PET-OMat-S (machine-learned potential) gives SnMoTi2 (No. 123) an elastic stiffness constant C44 of 57.10 GPa, a ν_VRH of 0.332, a longitudinal wave velocity of the polycrystalline aggregate of 5.195 km/s, a transverse sound velocity vt of the polycrystalline aggregate of 2.604 km/s and a Debye temperature from elastic constants of 335.5 K.
PET-OMat-S (machine-learned potential) predicts that B20 MnSi (remark: without LO-TO splitting) has a highest Γ-point phonon frequency of 460 cm-1. Experiment gives it a highest zone-centre phonon of 452 cm⁻¹ (single crystal, 17 K, Raman scattering).
DFT (PBEsol) predicts that Fe2RuAl3 (P4/mmm) has a density of states within about 0.4 eV of the Fermi energy of 0.992 states/eV per atom, a spin polarization around the Fermi energy of -44.64 %, a highest phonon frequency at q = 0 for the cell used in the calculation of 379.5 cm-1 and a max. atomic spin moment ms of 0.809 Bohr magnetons.
r2SCAN meta-GGA predicts that rock-salt TiC (Fm-3m) (+1% uniaxial strain along [111]) has an a-axis length of 4.336 Å, a ρ of 4.879 g/cm³, a mean nearest-neighbor separation of 2.168 Å, a shortest center-to-vertex distance in the C coordination polyhedron of 2.168 Å, a d_max from C to its first coordination shell of 2.168 Å and a mean ε_trans of -0.217 %. Measurements on unstrained TiC (Fm-3m) find a = 4.327 Å. Measurements on unstrained TiC (cubic, Fm-3m) find a density of 4.93 g/cm³ (293 K).
SCAN predicts that NiTaHfSi3 (No. 38) (remark: doubtful: it includes the strain energy of another functional's geometry) has a ΔHf of -0.41 eV atom⁻¹.
DFT (PBEsol) gives Cd2Zn3S2Te3 (R3m) (+2.4% biaxial strain in the (0001) plane, other dimensions held) (remark: without LO-TO splitting) a highest Γ-point phonon frequency of 299 cm-1.
r2SCAN meta-GGA predicts that NaTe (No. 12) has a volume of 30.8 A^3/atom.
DFT (PBEsol) predicts that Pb7S2Se3Te2 (No. 160) has a volume of 37.3 A^3/atom.